Within r2SCAN, a neutral silver-on-sulfur antisite defect (6-fold site) in Bi₃GaAg₃S₈ [R3̄m] (supercell of 30 atoms) is found to have a N(E) within ~0.4 eV of E_F of 0.220 states/eV per atom.
CdZn₅S₅Se [P2] was studied in r2SCAN, where its K_0 equals 73 GPa.
Neutral hydrogen at an interstitial site in tetragonal germanium monophosphide (supercell of 32 atoms) was studied in r2SCAN, where its N(E) within ~0.4 eV of E_F equals 0.236 states/eV per atom.
Experimentally, Mn3Si (Fm-3m) has a volume of 11.71 Å³/atom (diffraction). trimanganese silicide (Mn₃Si) [Fm3̄m] was studied in PBEsol (remark: doubtful), where its volume per atom equals 11 Å³/atom.
The (100) facet of PoGa₂Se₄ [I4/m] (7.5 Å thick) was studied in N12-SX, where its ionization potential equals 6.0 eV.
Within PET-OMat-S (machine-learned potential), Nb2NiGe2 [C2/m] is found to have a lowest q = 0 optical phonon frequency ν_opt (minus sign if imaginary) of 98.74 cm-1.
Experiment gives undoped YCuO2 (phase not stated) an optical gap of 3.5 eV. Si substituting for O in delafossite YCuO2 [R-3m] (12.5% Si) was studied in DD-r²SCANH, where its calculated widest DOS gap near the Fermi level E_F equals 1.504 eV and its calculated energy gap between occupied and unoccupied states equals 1.504 eV.
Within r²SCAN+D3(BJ), an arsenic dopant on a sulfur site (next to 3 W) in VW₃S₆Se₂ [Imm2] (on 1 of 12 sublattice sites) is found to have an energy of substitution of 2.4 eV.
Within PBEsol, the (110) facet of thortveitite-type thulium pyrosilicate (5.3 Å thick) (remark: not the ground state) is found to have a mean distance to the closest neighbouring atom of 1.728 angstrom, a distance between the top and bottom atomic planes of the slab of 4.104 angstrom and a shortest interatomic distance d_min of 1.623 angstrom.
Within PBEsol, Au₂PtMg₃ [P4/mmm] (remark: without LO-TO splitting) is found to have a maximum zone-center phonon frequency (no LO-TO splitting) of 298 cm-1.
Pt₇ZrSi₂ [I4/mmm] was studied in r2SCAN, where its lattice constant a equals 3.991 angstrom, its c equals 19.79 angstrom, its density equals 15.94 g/cm3, its mean distance to the closest neighbouring atom equals 2.532 angstrom and its shortest interatomic distance d_min equals 2.455 angstrom.
NiPdGe [P6̄2m] was studied in HSE12s, where its calculated bandgap energy equals 0.0 eV.
Within r2SCAN, a cadmium dopant on a cobalt site in GaCoCr₂O₆ [R3] (on 1 of 4 sublattice sites) is found to have a calculated energy gap between occupied and unoccupied states of 0.000 eV.
Within LDA, the (010) surface of Ga4AlAsSb4 [Cm] (8.5 Å film) (remark: doubtful: it includes the strain energy of another functional's geometry) is found to have a surface energy σ of 0.7 J m-2.
Sn substituting for Ti (site 1 of 6) in Ti2CN [P3m1] (1 in 24) was studied in BEEF-vdW (remark: doubtful: it includes the strain energy of another functional's geometry), where its energy of substitution equals 6.4 eV.
Within PET-OMat-S (machine-learned potential), a tin dopant on an aluminum site in AlNiPtCo [Cm] (on 1 of 9 sublattice sites) is found to have an energy of substitution of 1.8 eV.
The (112̄0) facet of AlPtCaSr [R3m] (10.8 Å thick) was studied in TM, where its work function equals 3.0 eV.
An arsenic dopant on a selenium site (site 1 of 2) in Hg₄SSe₃ [Pmn2₁] (on 1 of 12 sublattice sites) was studied in vdW-DF2 (remark: doubtful), where its total spin moment per cell equals 0.495 μB and its maximum spin magnetic moment on a single atom equals 0.109 μB.
MoWZrN₂ [Cc] was studied in PBEsol, where its volume per atom equals 12 Å³/atom.
A neutral scandium-on-magnesium antisite defect in TiScMgS₄ [Imma] (supercell of 28 atoms) was studied in r2SCAN, where its N(E) within ~0.4 eV of E_F equals 0.266 states/eV per atom, its near-E_F spin polarization equals 85.35 %, its total spin moment per cell equals 4.996 μB and its maximum spin magnetic moment on a single atom equals 1.015 μB.
Y₄BSeS₂ [Cmmm] was studied in HSE06, where its volume per atom equals 21 Å³/atom.
The (100) facet of Al₂Ga₂Yb [I4/mmm] (6.2 Å thick) was studied in HSE06, where its calculated bandgap energy equals 0.0 eV.
Within r2SCAN, an indium dopant on a vanadium site in A15 SnV₃ (on 1 of 24 sublattice sites) is found to have a lattice constant a of 4.963 angstrom, an average distance from the impurity site to the 14 nearest atoms of 2.968 angstrom and a volume change per atom of 1.736 %.
The (110) facet of RhAsS [P2₁3] (4.1 Å thick) was studied in PBEsol, where its ionization potential equals 5.2 eV.
Within AM05, the (100) facet of VMgGe [P4/nmm] (7.6 Å thick) is found to have a N(E) within ~0.2 eV of E_F of 0.589 states/eV per atom.
Within OFR2, the (110) facet of PbSr₄S₅ [I4/m] (20.0 Å thick) is found to have a calculated bandgap energy of 2.5 eV.
Within GW (G₀W₀@r²SCAN), GaSeF [Pnnm] is found to have a calculated bandgap energy of 4.5 eV.
Within r2SCAN, Ni₇Co₄Fe [P1̄] is found to have a lattice constant a of 4.234 angstrom, a unit-cell edge length b of 5.003 angstrom, a c of 6.470 angstrom, a density of 9.091 g/cm3, a mean distance to the closest neighbouring atom of 2.439 angstrom and a shortest interatomic distance d_min of 2.431 angstrom.
Within r2SCAN, an yttrium dopant on a lanthanum site in LaCaNaF₆ [P3] (on 1 of 6 sublattice sites) is found to have a calculated widest DOS gap near the Fermi level E_F of 7.441 eV and a calculated energy gap between occupied and unoccupied states of 7.441 eV.
Within HSE06, the (010) facet of TiRb₂Br₄I₂ [C2/m] (15.0 Å thick) is found to have a mean distance to the closest neighbouring atom of 2.817 angstrom, a distance between the top and bottom atomic planes of the slab of 15.11 angstrom and a shortest interatomic distance d_min of 2.450 angstrom.
Within r2SCAN, a neutral potassium vacancy in HgNaKTe₂ [I4̄m2] (supercell of 25 atoms) is found to have a mean outward displacement of first-shell atoms from the defect site of 0.056 angstrom and a largest atomic shift in the host crystal of 0.110 angstrom.
Within PBEsol, AgYCaSrSe₄ [P2/m] is found to have a K_0 of 58 GPa.